Simulation summary

DFT (PBEsol) run on Cs2Au2Br3Cl3 in No. 42, (100) plane strained biaxially by -1.2% finished: calculated smallest direct gap = 0.677 eV
MACE-MPA-0 (machine-learned potential) run on Ga5AlAs5Bi in No. 156 finished: bulk modulus = 58 GPa
DFT-LDA run on PtTe2 in P-3m1, at 3 GPa finished: calculated band gap = 0.0 eV [experimental value: PtTe2 (1T monolayer, P-3m1): band gap = 0.51 eV (monolayer, film, scanning tunneling spectroscopy)]
DFT (PBEsol) run on Ti8CN3 in No. 21, at a pressure of 8 GPa finished: density of states within about 0.4 eV of the Fermi level = 0.493 states/eV per atom
rSCAN run on YGa3N4 in P3m1 (remark: doubtful: it includes the strain energy of another functional's geometry) finished: formation energy = -0.8 eV/atom
DFT (PBEsol) run on tetragonal KHF2, +1.5% uniaxial deformation along [110] finished: lowest optical phonon at the zone centre (negative if imaginary) = 101.4 cm⁻¹, mean electronic relative permittivity = 1.933, long-wavelength refractive index (mean over directions) = 1.390 [experimental value: unstrained KHF2 (I4/mcm): refractive index = 1.327 (at 589 nm, least principal value)]
CHGNet 0.3.0 (machine-learned potential) run on MnFe2Pd4Pt5 in Pmm2 finished: volume = 15 Å³/atom
HSE06 hybrid DFT run on MgCdF4 in Cmmm finished: calculated band gap = 6.4 eV
DFT (PBEsol) run on AlGaMgO4 (aluminum gallium magnesium oxide) in No. 160, at a pressure of 9 GPa (remark: without LO-TO splitting) finished: highest zone-center phonon = 756 cm-1
PET-OMat-S (machine-learned potential) run on MgSb2TiS6 in No. 146 finished: shear modulus (Hill average) = 15.58 GPa, Young's modulus (Hill average) = 41.23 GPa, elastic constant C11 = 68.63 GPa, elastic constant C12 = 36.96 GPa, elastic constant C13 = 20.74 GPa, elastic constant C33 = 59.69 GPa
SevenNet-0 (machine-learned potential) run on PbCdSeTe in No. 160, +3% [11-20] uniaxial strain, lateral dimensions fixed finished: energy relative to the unstrained cell = 4.017 meV/atom, uniaxial stress, positive in tension = 1.317 GPa
DFT (PBEsol) run on Ta2O5 in Cmmm, +3% uniaxial strain along [100] finished: hole mass (harmonic mean over directions) = 2.232 m_e, energy relative to the unstrained cell = 9.793 meV/atom, uniaxial stress, positive in tension = 7.829 GPa
DFT (PBEsol) run on Pb2HfZrO6 (lead hafnium zirconium oxide) in No. 123 (remark: doubtful) finished: electron effective mass = 0.27 m_e
vdW-DF2 run on NaLiMn2S4 (sodium lithium manganese sulfide) in No. 25, +1% biaxial strain parallel to (001), zero out-of-plane strain (remark: not the ground state) finished: magnetic moment = 1.0 μB/atom
DFT (PBE) run on Sc5Al2N7 (scandium aluminum nitride) in No. 166 finished: calculated band gap = 0.3 eV
DFT (PBE) run on HfMoO5 (hafnium molybdenum oxide) in No. 31, +2.4% [010] uniaxial strain, lateral dimensions fixed (remark: doubtful) finished: energy relative to the unstrained cell = 6.575 meV/atom
SevenNet-l3i5 (machine-learned potential) run on CoFe7N2 (cobalt iron nitride) in No. 123 finished: lowest optical phonon at the zone centre (negative if imaginary) = -35.87 cm⁻¹
DFT-LDA run on ZrCu intermetallic in No. 187 finished: volume = 16 Å³/atom
SevenNet-l3i5 (machine-learned potential) run on Ta3CrO8 (tantalum chromium oxide) in No. 71 finished: volume = 12 Å³/atom
PBE0 run on Sr4SeS3 in No. 221 finished: calculated smallest direct gap = 3.977 eV
vdW-DF-cx run on elpasolite Cs2LiLaCl6 in No. 225, +0.75% [001]/[110] shear strain finished: calculated band gap = 4.7 eV
r2SCAN meta-GGA run on wurtzite CdTe finished: volume = 35 Å³/atom [experimental value: CdTe (F-43m): volume = 34.01 Å³/atom (diffraction)]
rVV10 run on WPtS2Se2 in No. 10 finished: density = 7.796 g/cm³, mean distance to the nearest neighbour = 2.497 Å, lattice constant a = 5.610 Å, lattice constant b = 3.499 Å, lattice constant c = 6.521 Å, β of the conventional cell = 90.16 °
DFT (PBE) run on rock-salt ZnO in Fm-3m, +1.5% biaxial strain in the (001) plane finished: density = 6.543 g/cm³, mean distance to the nearest neighbour = 2.131 Å, shortest distance from O to its first shell of neighbours = 2.131 Å, longest distance from O to its first shell of neighbours = 2.202 Å, strain normal to the (001) plane = -1.781 % [experimental value: unstrained ZnO (rock salt, Fm-3m): density = 6.91 g/cm³]